Simulation summary

At the r²SCAN+D3(BJ) level, HfSeH2 (space group R-3m) (-3% biaxial strain in the (0001) plane) shows a computed direct band gap of 1.161 eV. According to rev-vdW-DF2, rock-salt barium telluride (space group Fm-3m) (-1.5% biaxial strain parallel to (110)) has a volume per atom of 43 Å3/atom. Experimentally, unstrained BaTe (Fm-3m) has a volume of 42.62 Å³/atom (diffraction).